Calculated properties

RbCuS (Cmcm) by HSE06 => calculated smallest direct gap 2.860 eV
BNbO₄ (F-43m) by r2SCAN (remark: without LO-TO splitting) => highest zone-center phonon frequency 1135 cm⁻¹
FePt2Ni (P4/mmm) by PET-OMat-S (machine-learned potential) (remark: without LO-TO splitting) => highest zone-center phonon frequency 221 cm⁻¹
VW₃CN₃ (P-6m2) by r2SCAN => density of states within about 0.2 eV of the Fermi level 0.435 states/eV per atom
InAl₃PAs₃ (Pmm2), at 4 GPa by r2SCAN => lowest optical phonon at the zone centre (negative if imaginary) 57.78 cm⁻¹, mean electronic relative permittivity 8.492, long-wavelength refractive index (mean over directions) 2.914
hexagonal ZnS, -0.8% uniaxial strain along [11-20] by PET-OMAD-S (machine-learned potential) => energy relative to the unstrained cell 0.373 meV/atom, uniaxial stress, positive in tension -0.789 GPa
ZnAl₃ (C2/m) by PBEsol => lowest optical phonon at the zone centre (negative if imaginary) 96.61 cm⁻¹, electron-phonon coupling constant λ 0.471, electrons' mean free path at 300 K 16.05 nm
LaYRhGe (Amm2) by HSE06 => transverse speed of sound in a polycrystal 2.333 km/s, elastic Debye temperature 269.2 K
Sn₂TeSe₄S₂ (C2) by LDA => lowest optical phonon at the zone centre (negative if imaginary) 55.39 cm⁻¹
dhcp Pd (P63/mmc) by PBEsol (remark: without LO-TO splitting) => highest zone-center phonon frequency 230 cm⁻¹
GeCu (P63/mmc) by MS2 (remark: doubtful) => mean Fermi velocity 10.30 10⁵ m/s
AlBrI₂ (Cm) by LDA => formation energy -1.10 eV per atom
AlVO₄ (Cmcm) by HSE06 => calculated smallest direct gap 4.698 eV
In4S2Te3Se (P1), -2% biaxial strain in the (010) plane by PBEsol => lowest optical phonon at the zone centre (negative if imaginary) 30.19 cm⁻¹
chalcopyrite CdSnAs₂ (I-42d), +3% uniaxial strain along [110] by r2SCAN => volume 28.7 Å³ per atom
BaMg₄Pb₂Si (P4/mmm) by PBEsol => bulk modulus 42 GPa
YbNi₄Cd (F-43m), -1% biaxial strain in the (111) plane by r2SCAN => lattice constant a 6.901 Å, density 10.52 g/cm³, mean distance to the nearest neighbour 2.562 Å, shortest distance from Yb to its first shell of neighbours 2.848 Å, longest distance from Yb to its first shell of neighbours 3.008 Å, strain normal to the (111) plane 0.752 % [expt.: unstrained YbNi4Cd (F-43m): a = 6.975 Å (single crystal, 295 K, powder XRD with Si standard)]
Ti₂CSb (P6₃/mmc) by SevenNet-0 (machine-learned potential) => bulk modulus 138 GPa
La₂Al₂O₂Se₃S (Pmc2₁) by LDA => hole mass (harmonic mean over directions) 0.433 m_e
Cd3SSe2 (Cmc21) by LDA (remark: doubtful: it includes the strain energy of another functional's geometry) => formation energy -0.58 eV per atom
SrCa2Al (P4/mmm) by HSE12s => elastic constant C13 15.18 GPa, elastic constant C33 31.03 GPa, elastic constant C44 17.23 GPa, Poisson's ratio (Hill average) 0.217, longitudinal speed of sound in a polycrystal 4.284 km/s, transverse speed of sound in a polycrystal 2.575 km/s
W₂Mo₂SSe₇ (P3m1) by rVV10 => formation energy -0.57 eV per atom
MgCd₅Te₆ (Pm) by MACE-MPA-0 (machine-learned potential) => highest zone-centre vibration of the computed cell 223.2 cm⁻¹, energy of mixing from MgTe and CdTe in the R3m structure 2.904 meV/atom
V₂MoCr (F-43m) by PET-OMat-S (machine-learned potential) => lowest optical phonon at the zone centre (negative if imaginary) 234.9 cm⁻¹